DFT results

MACE-MPA-0 (machine-learned potential) gives monoclinic Pb₃STeSe [C2/m] (+2.4% equibiaxial strain in (100)) an energy relative to the unstrained cell of 5.288 meV/atom and a mean in-plane stress, positive in tension of 1.066 GPa.

optB86b-vdW+SOC predicts that Pb2FeNbO6 [Fm-3m] (+1.6% uniaxial strain along [110]) (remark: not the ground state) has a magnetic moment of 0.49 μB per atom.

LDA gives CuTa [#129] (remark: without LO-TO splitting) a highest zone-center phonon of 255 cm⁻¹.

rev-vdW-DF2 predicts that NTe [#63] (P21/c before relaxation) has a bulk modulus of 39 GPa.

r2SCAN+D3(BJ) predicts that SnHf$_{2}$S$_{5}$Te [#156] (+4.5% (0001) biaxial strain, out-of-plane dimension fixed) has an energy relative to the unstrained cell of 43.19 meV/atom and a mean in-plane stress, positive in tension of 5.995 GPa.

PBEsol predicts that V$_{3}$PO$_{7}$ [#160] (120° spin configuration) has a largest spin moment on one atom of 1.639 μB and an energy relative to the parallel start of 62.11 meV per V atom.

PET-OMat-S (machine-learned potential) predicts that ordered HgBeSe$_{0.5}$Te$_{1.5}$ [#156] has a bulk modulus of 43 GPa.

MACE-MPA-0 (machine-learned potential) predicts that GaCr$_{6}$Ge [#200] (+1.2% (001) biaxial strain) has a volume of 12.3 Å³ per atom.

PBEsol+DMFT gives CdV$_{4}$O$_{10}$ [#38] (uniaxial [001] strain of +0.75%) a largest lasting moment of a d shell in the paramagnet of 1.021 μB and a largest instantaneous moment of a d shell of 1.622 μB.

rev-vdW-DF2 gives MoLi$_{2}$Te$_{4}$ [#121] a lowest optical phonon at the zone centre (negative if imaginary) of 21.49 cm⁻¹.

r2SCAN gives Rh3IrAl4 [P4/mmm] a formation energy of -1.14 eV per atom.

r2SCAN predicts that Ga$_{2}$Ru$_{3}$B$_{2}$ [#65] (uniaxially strained by +3.6% along [001], zero transverse strain) has a calculated band gap of 0.00 eV.

PBEsol gives ordered BaCaZnAs$_{0.5}$P$_{0.5}$Bi [#8] (at 3 GPa) a volume of 26.8 Å³ per atom.

optB88-vdW predicts that Al$_{3}$Ni$_{3}$Co$_{2}$ [#38] (at 10 GPa) has a magnetic moment of 0.11 μB per atom.

r2SCAN+D3(BJ) predicts that 1T-Sc$_{2}$CCl$_{2}$ has an elastic constant C13 of 10.93 GPa, an elastic constant C33 of 48.92 GPa, an elastic constant C44 of 11.10 GPa and a Poisson's ratio (Hill average) of 0.241.

PET-OMat-S (machine-learned potential) predicts that LuFeGa5 [P4/mmm] has a shear modulus (Hill average) of 53.97 GPa, a Young's modulus (Hill average) of 134.1 GPa, an elastic constant C11 of 157.6 GPa, an elastic constant C12 of 40.71 GPa, an elastic constant C13 of 54.54 GPa and an elastic constant C33 of 166.2 GPa.

HSE06 gives In$_{2}$CuPd [#187] (remark: doubtful) a mean Fermi velocity of 8.820 10⁵ m/s.

LDA gives ZnMn$_{3}$Ca$_{4}$ [#25] (at 4.5 GPa) a magnetic moment of 1.30 μB per atom.

PBEsol predicts that Hf$_{2}$C [#164] has a volume of 16.1 Å³ per atom.

r2SCAN gives Au6NiBi [P4/mmm] a formation energy of 0.12 eV per atom.

rigid-ion Morse (force field) predicts that Mg$_{2}$GeO$_{4}$ [#12] has a volume of 10.1 Å³ per atom. Experimentally, Mg2GeO4 (Fd-3m) has a volume of 10.01 Å³/atom (diffraction).

PET-MAD-S 1.6 (machine-learned potential) predicts that Au5LaS4 [P-1] has a formation energy of -0.63 eV per atom.

r2SCAN predicts that V2SnO6 [P-31m] (spins ferromagnetic) has a formation energy of -2.32 eV per atom.

PBEsol predicts that Cr$_{2}$NbTiN$_{4}$ [#25] (at 4.5 GPa) has a magnetic moment of 0.44 μB per atom.

r2SCAN predicts that V$_{2}$AgScO$_{7}$ [#5] (uniaxial [100] strain of -0.8%) has an energy relative to the unstrained cell of 0.278 meV/atom and a uniaxial stress, positive in tension of -0.730 GPa.

MGGAC predicts that Al$_{2}$Ru$_{5}$Ti$_{3}$ [#123] (remark: doubtful) has a density of states within about 0.2 eV of the Fermi level of 0.391 states/eV per atom.

r2SCAN gives GaNi$_{2}$Co [#123] (-3% (001) biaxial strain) a density of states within about 0.2 eV of the Fermi level of 0.546 states/eV per atom, a mean Fermi velocity of 3.030 10⁵ m/s, a spin polarisation near the Fermi level of -58.01 %, a largest spin moment on one atom of 1.745 μB, an energy relative to the unstrained cell of 14.22 meV/atom and a mean in-plane stress, positive in tension of -7.411 GPa.

HSE06 predicts that ZnPt$_{2}$Ge$_{2}$ [#164] (at 6 GPa) has a calculated band gap of 0.00 eV.

PBEsol predicts that WSr$_{3}$O$_{6}$ [#225] (at 3 GPa) (remark: doubtful) has a hole mass (harmonic mean over directions) of 1.672 m_e.

PBEsol gives Mo$_{5}$VGe$_{2}$ [#115] a density of states within about 0.2 eV of the Fermi level of 0.503 states/eV per atom.

HSE06 predicts that ordered Lu$_{4}$FeIn$_{0.5}$Ga$_{2.5}$ [#139] has a calculated band gap of 0.00 eV.

PBEsol predicts that Cr$_{5}$Nb$_{3}$C$_{4}$ [#99] (spin-polarized, FM) has a magnetic moment of 0.16 μB per atom.